DFT results

- La4Pd3Cu (Pmm2, #25): DFT (r2SCAN) volume 25.6 Å³ per atom
- Mg3Nb6O11 (P-3m1): DFT (r2SCAN) volume 11.8 Å³ per atom; vs measured: volume = 11.80 Å³/atom (diffraction)
- Eu11Zn6Sb12 (C2/m): r²SCAN+rVV10 volume 28.5 Å³ per atom
- RuSb7Te16F48 (P1, #1): r²SCAN+rVV10 volume 18.4 Å³ per atom
- Cs3GaSe3 (P21/c, #14): r²SCAN+rVV10 volume 37.0 Å³ per atom
- fcc ScH2, no spin: DFT (r2SCAN) volume 9.0 Å³ per atom; vs measured: ScH2 (Fm-3m): volume = 9.12 Å³/atom (diffraction)
- Ga24Ge5SiO48 (P2/m, #10): r²SCANh volume 10.7 Å³ per atom
- Ta2VB2 (P4/mbm, #127): DFT (r2SCAN) volume 11.6 Å³ per atom
- Zr5InPb3 (P63/mcm, #193): DFT (r2SCAN) volume 22.9 Å³ per atom
- Sc2GeS (R-3m, #166): r²SCAN+rVV10 volume 19.3 Å³ per atom
- NbTeSe (R3m, #160): r²SCAN+rVV10 volume 24.8 Å³ per atom
- LiCeZnAs2 (P3m1, #156): r²SCAN+rVV10 volume 21.4 Å³ per atom